r²SCAN+rVV10 gives Fr$_2$TlAlCl$_6$ (Fm$\bar{3}$m) a volume of 31 Å³ per atom.

r²SCAN+rVV10 gives RbMnTe$_2$ (I$\bar{4}$m2) a volume of 34 Å³ per atom.

r²SCAN+rVV10 predicts that Rb(H$_2$S)(SH) (P$\bar{1}$) has a volume of 19 Å³ per atom.

r²SCAN+rVV10 gives FrCeS$_2$ (R$\bar{3}$m) a volume of 32 Å³ per atom.

r²SCAN+U predicts that Sr$_2$YCu$_2$NiO$_7$ (Ima2) has a volume of 13 Å³ per atom.

r2SCAN gives half-Heusler NbIrGe a volume of 18 Å³ per atom. When NbIrGe (Pnma) is measured, the volume is 15.52 Å³/atom (diffraction).

r²SCAN+U+rVV10 predicts that Li$_4$MnI$_6$F (F$\bar{4}$3m) has a volume of 32 Å³ per atom.

r²SCAN+rVV10 predicts that Ba$_2$ScSnTe$_5$ (Cmc2$_1$) has a volume of 35 Å³ per atom.

r2SCAN gives Ba$_3$PdSn$_3$ (C2/m) a volume of 35 Å³ per atom.

r2SCAN gives Pd5AuTe (P4/mmm) a volume of 17 Å³ per atom.

r2SCAN predicts that Ge$_3$Si$_{13}$ (P1) has a volume of 21 Å³ per atom.

r²SCAN+rVV10 predicts that Cs$_3$NpSb$_2$Te$_6$ (C2/m) has a volume of 40 Å³ per atom.